Simulation summary

crystal  symmetry  case  lab value  functional  remark  result
triclinic Sr5P3O12  P-1, no. 2  -  -  DFT (PBE)  -  density of states within about 0.4 eV of the Fermi level 0.096 states/eV per atom
tetragonal diiron boride  I4/mcm, no. 140  -  ordered moment 1.9 μB (tetragonal CuAl2-type, for Fe)  revPBE  -  density of states within about 0.4 eV of the Fermi level 0.800 states/eV per atom; spin polarisation near the Fermi level -10.40 %; largest spin moment on one atom 1.823 μB
trigonal ordered Ta0.5Nb0.5N  P31m, no. 157  neutral Nb vacancy (6-fold site), 36 atoms per supercell  -  DFT-LDA  -  density of states within about 0.4 eV of the Fermi level 0.214 states/eV per atom
vanadium aluminum carbide MAX phase  P63/mmc, no. 194  -  -  WC  -  density of states within about 0.4 eV of the Fermi level 0.552 states/eV per atom
tetragonal NiCuAl2  P4/mmm, no. 123  -  -  DFT (PBE)  -  density of states within about 0.4 eV of the Fermi level 0.241 states/eV per atom
Ru2Ni  P-3m1  -  -  DFT (PBE)  -  density of states within about 0.4 eV of the Fermi level 1.298 states/eV per atom
hexagonal Zr6MnTe2  P-62m, no. 189  -  -  DFT (PBEsol)  -  density of states within about 0.4 eV of the Fermi level 0.865 states/eV per atom; spin polarisation near the Fermi level -8.08 %; largest spin moment on one atom 1.356 μB
trigonal Hf3Ta2S6Se4  P3m1, no. 156  As atom occupying a Se lattice site (site 4 of 4), substitution level 1/12  -  PBE+D3(BJ)  -  density of states within about 0.4 eV of the Fermi level 0.344 states/eV per atom
Zr6CO  P312  -  -  SCAN  -  density of states within about 0.4 eV of the Fermi level 0.689 states/eV per atom
KCo2In9  P6/mmm  neutral In vacancy (2-fold site), 24-atom cell  -  r2SCAN meta-GGA  -  density of states within about 0.4 eV of the Fermi level 0.512 states/eV per atom
tetragonal YTiSi  P4/nmm, no. 129  vanadium atom occupying a Ti lattice site, 25% V doping  -  LAK  -  density of states within about 0.4 eV of the Fermi level 0.872 states/eV per atom
hexagonal titanium aluminide  P-6m2, no. 187  -  -  DFT (PBEsol)  -  density of states within about 0.4 eV of the Fermi level 1.096 states/eV per atom
PdCrO2  R-3m  neutral Pd vacancy, 28-atom cell  -  SCAN  not the ground state  density of states within about 0.4 eV of the Fermi level 0.261 states/eV per atom; spin polarisation near the Fermi level 45.60 %; net spin moment of the cell 20.11 μB; largest spin moment on one atom 2.835 μB
rhombohedral TiNbRu4Al2  R-3m, no. 166  Mo atom occupying a Nb lattice site, substitution level 1/4  -  DFT (PBEsol)  doubtful  density of states within about 0.4 eV of the Fermi level 0.387 states/eV per atom
hexagonal YMn6Ge6  P6/mmm, no. 191  -  ordered moment 1.98 μB (for Mn, 2 K, neutron diffraction)  DFT (PBEsol)  -  density of states within about 0.4 eV of the Fermi level 0.559 states/eV per atom; spin polarisation near the Fermi level 8.32 %; largest spin moment on one atom 2.011 μB
RuNiSi4  P4/mmm  -  -  DFT (PBE)  -  density of states within about 0.4 eV of the Fermi level 0.343 states/eV per atom
tetragonal AgCuIn4  I422, no. 97  -  -  DFT (PBEsol)  -  density of states within about 0.4 eV of the Fermi level 0.369 states/eV per atom
VNiSi  F-43m  Fe substituting for Ni, 25% Fe  -  DFT (PBE)  doubtful  density of states within about 0.4 eV of the Fermi level 0.667 states/eV per atom; spin polarisation near the Fermi level 40.27 %
trigonal TaMoSe3Te  P3m1, no. 156  neutral Mo antisite on the Se site (site 2 of 3), 24 atoms per supercell  -  DFT-LDA  -  density of states within about 0.4 eV of the Fermi level 0.316 states/eV per atom
orthorhombic Mo3ReS8  Pmm2, no. 25  neutral Re antisite on the Mo site (site 1 of 3), 24 atoms per supercell  -  DFT (PBE)  -  density of states within about 0.4 eV of the Fermi level 0.225 states/eV per atom
trigonal Nb3C2I  P-3m1, no. 164  -  -  r2SCAN meta-GGA  -  density of states within about 0.4 eV of the Fermi level 0.458 states/eV per atom
bcc iron  -  substitutional Zn, substitution level 1/32  -  r2SCAN meta-GGA  -  density of states within about 0.4 eV of the Fermi level 0.671 states/eV per atom; spin polarisation near the Fermi level -36.26 %; net spin moment of the cell 78.32 μB; largest spin moment on one atom 2.689 μB
orthorhombic TiVO4  Cmmm, no. 65  neutral Ti antisite on the vanadium site, in-plane biaxial strain of +1%, (001)-oriented ({001} in the tetragonal setting), supercell size 24 atoms  -  DFT (PBE)  -  density of states within about 0.4 eV of the Fermi level 0.333 states/eV per atom; spin polarisation near the Fermi level 89.27 %; net spin moment of the cell 2.999 μB; largest spin moment on one atom 1.131 μB
Ba2CaPbNb4O12  Fmmm  neutral Nb vacancy, 40-atom cell  -  DFT-LDA  -  density of states within about 0.4 eV of the Fermi level 0.157 states/eV per atom
orthorhombic PbSrNb2O6  Cmmm, no. 65  P atom occupying an O lattice site (2-fold site), substitution level 1/18  -  r2SCAN meta-GGA  -  density of states within about 0.4 eV of the Fermi level 0.284 states/eV per atom
L10 CuNi  -  -  -  r2SCAN meta-GGA  doubtful  density of states within about 0.4 eV of the Fermi level 1.062 states/eV per atom
hexagonal TiMoTe4  P-6m2, no. 187  neutral Mo vacancy, 24 atoms per supercell  -  DFT (PBE)  -  density of states within about 0.4 eV of the Fermi level 0.709 states/eV per atom
tetragonal CuBiOTe  P4/nmm, no. 129  N atom occupying an O lattice site, 12.5% N doping  -  r2SCAN meta-GGA  -  density of states within about 0.4 eV of the Fermi level 0.151 states/eV per atom
orthorhombic Fe3Ni5  Amm2, no. 38  -  -  LAK  -  density of states within about 0.4 eV of the Fermi level 0.710 states/eV per atom; spin polarisation near the Fermi level -67.41 %; largest spin moment on one atom 2.965 μB
Ta4NbN5  P-6m2  C substituting for N (site 2 of 3), 20% C  -  r2SCAN meta-GGA  -  density of states within about 0.4 eV of the Fermi level 0.260 states/eV per atom
rhombohedral TiZrCN  R3m, no. 160  B atom occupying a N lattice site (next to 6 Ti), 12.5% B doping  -  LAK  -  density of states within about 0.4 eV of the Fermi level 0.268 states/eV per atom
cubic In4AsN3  Pm-3m, no. 221  -  -  vdW-DF-C09  doubtful  density of states within about 0.4 eV of the Fermi level 0.246 states/eV per atom